First-principles data

Mg$_{2}$SnGeO$_{6}$ (space group R3, rhombohedral) | PBE | density: 5.173 g/cc | mean nearest-neighbor separation: 1.974 Å | lattice parameter along the a axis: 5.181 Å | length of lattice vector c: 13.92 Å | mean Ge–neighbor distance (6 nearest neighbors): 1.949 Å | mean Sn–neighbor distance (6 nearest neighbors): 2.111 Å
Si$_{7}$Ge (space group P$\bar{4}$3m, cubic) | GFN1-xTB (tight binding) | highest zone-center phonon frequency of the computed cell: 438.4 cm⁻¹ | enthalpy of mixing ΔH$_{mix}$ with respect to pure Fd$\bar{3}$m germanium and Fd$\bar{3}$m silicon: -53.68 meV/atom
MoSSe (space group P3m1, trigonal) | SCAN | computed VBM–CBM gap: 0.37 eV; vs experiment: MoSSe (P3m1): band gap = 1.96 eV (film, 1 layer, 13 K, scanning tunnelling spectroscopy)
TiW$_{2}$NbO$_{8}$ (space group Pmmm, orthorhombic) | rSCAN | atomic volume: 11.1 Å³/atom
Fe$_{6}$Co$_{4}$NiPt (space group C2/m, monoclinic) | EAM (force field) (remark: doubtful: it relaxed to a cell whose proportions differ from the given one's by over 8%) | arithmetic mean of the Voigt and Reuss shear moduli: 70.02 GPa | Hill Young's modulus E$_{H}$: 188.0 GPa | highest zone-center phonon frequency of the computed cell: 321.1 cm⁻¹
Heusler Co2MnGa (space group Fm-3m), (110) surface, 6.1 Å film | PBE | work function φ: 4.65 eV
LaNi$_{2}$Ge$_{2}$ (space group I4/mmm, tetragonal), (100) surface plane, thickness t = 4.2 Å | PBEsol | work function φ: 3.95 eV
NaLiH4N2 (space group Fdd2) | PET-MAD-S 1.6 (machine-learned potential) | atomic volume: 9.3 Å³/atom
pyrite-type platinum diantimonide (space group Pa$\bar{3}$, cubic) | PBEsol | lattice parameter along the a axis: 6.459 Å | density: 10.81 g/cc | mean nearest-neighbor separation: 2.676 Å | smallest interatomic separation: 2.676 Å; vs experiment: a = 6.43 Å (powder X-ray diffraction with silicon standard), density = 10.97 g/cm³ (geversite, X-ray density)
BiSbTe$_{3}$ (space group P2/m, monoclinic), 2D sheet, 2-layer-thick film | SCAN | EA: 4.42 eV
zinc-blende mercury(II) telluride, (110) surface plane, thickness t = 9.2 Å | PBEsol | E$_{surf}$: 0.18 J m-2
RbTiPBr$_{2}$ (space group P$\bar{6}$m2, hexagonal), (11$\bar{2}$0) surface plane, thickness t = 8.4 Å | PBEsol | EA: 4.19 eV
Sc$_{3}$Ga$_{2}$AlN$_{6}$ (space group Cm, monoclinic), neutral Sc vacancy (V$_{\mathrm{Sc}}$) (site 1 of 3), 36-atom simulation cell | r2SCAN | net spin magnetic moment per cell: 3 μB | max. atomic spin moment m$_{s}$: 0.633 μB
GaAlN$_{2}$ (space group R3m, rhombohedral) | PBEsol | computed max. energy gap near E$_{F}$: 2.517 eV | computed HOMO-LUMO gap: 2.517 eV
AlTaO4 (space group P2/c), (001) surface, 9.8 Å film | PBEsol | E$_{surf}$: 1.64 J m-2
KCd4P3 (space group R-3m), under -3% of biaxial strain in the (0001) plane | rSCAN | computed max. energy gap near E$_{F}$: 0.309 eV | computed HOMO-LUMO gap: 0.309 eV
GeHf$_{3}$Si$_{2}$N$_{8}$ (space group Pm, monoclinic) | PBE (remark: doubtful) | reciprocal of the direction-averaged inverse hole effective mass: 1.525 m0
Mg$_{2}$ZnO$_{3}$ (space group Immm, orthorhombic) | SevenNet-0+D3(BJ) (machine-learned potential) | E$_{f}$: -2.39 eV/atom
In$_{2}$Ga$_{3}$AlN$_{6}$ (space group P1, triclinic) | PBE+D3(BJ) | computed max. energy gap near E$_{F}$: 1.011 eV | computed HOMO-LUMO gap: 1.011 eV
TiTaSi$_{4}$ (space group C2, monoclinic), Mo atom occupying a Ti lattice site (Mo$_{\mathrm{Ti}}$), 1-in-5 replacement | r2SCAN | lattice parameter along the a axis: 3.526 Å | cell length b: 13.84 Å | length of lattice vector c: 3.564 Å | average bond length at the dopant site (10 nearest neighbors): 2.652 Å | relative variation of the volume per atom: 0.228 %
BiPbP$_{12}$ (space group P$\bar{1}$, triclinic) | PBE+D3(BJ) (remark: doubtful: it includes the strain energy of another functional's geometry) | mixing energy relative to BiP$_{6}$ and PbP$_{6}$ in the C2/m structure: -1.788 meV/atom
TiSiC$_{2}$ (space group P6$_{3}$mc, hexagonal), (10$\bar{1}$0) surface plane, thickness t = 14.0 Å | PBEsol | IP: 4.87 eV
Ni$_{3}$Sn$_{2}$Sb$_{2}$ (space group C2/m, monoclinic), Si atom occupying a Sb lattice site (Si$_{\mathrm{Sb}}$), 10% Si-doped, at a (001) biaxial strain of -1% (ordered structure's axes) | PBE | near-Fermi-level density of states (DOS, window half-width ≈ 0.4 eV): 0.438 states/eV per atom
TlGaAlP$_{3}$ (space group Imm2, orthorhombic), (010) surface plane, thickness t = 4.0 Å | r2SCAN+D3(BJ) (remark: doubtful: it includes the strain energy of another functional's geometry) | E$_{surf}$: 0.74 J m-2
L12 Pd$_{3}$Sn (space group Pm$\bar{3}$m, cubic), (111) surface plane, thickness t = 6.9 Å | LDA (remark: doubtful: it includes the strain energy of another functional's geometry) | E$_{surf}$: 1.53 J m-2
HfTiN$_{2}$ (space group Pmmn, orthorhombic), (010) surface plane, thickness t = 8.8 Å | PBEsol | work function φ: 2.49 eV
LiBGeO$_{4}$ (space group I$\bar{4}$, tetragonal), (100) surface plane, thickness t = 6.8 Å | PBE | E$_{surf}$: 1.40 J m-2
BaScGa$_{8}$ (space group C2/m, monoclinic), (010) surface plane, thickness t = 6.9 Å | PBEsol | work function φ: 3.92 eV
SnGeO4 (space group Cmmm), (010) surface, 9.8 Å film | WC (remark: doubtful: it includes the strain energy of another functional's geometry) | E$_{surf}$: 1.26 J m-2
Sn$_{2}$GeSeTe$_{2}$ (space group P3m1, trigonal), (11$\bar{2}$0) surface plane, thickness t = 8.5 Å | revTPSS | IP: 4.61 eV
La3YO6 (space group P3m1), (11-20) surface, 7.7 Å film | PBEsol | mean nearest-neighbor separation: 2.248 Å | film thickness (nucleus to nucleus): 6.177 Å | smallest interatomic separation: 2.121 Å
ThGeO4 (space group I41/a), (001) surface, 11.5 Å film | PBEsol | EA: 3.03 eV